C10H10N2O6 (P21/c): theory against experiment

Volume. In the lab it is 10.02 Å³/atom (293 K, diffraction) and 9.79 Å³/atom (120 K, diffraction). Calculations give 8.75 Å³/atom with r²SCAN+rVV10.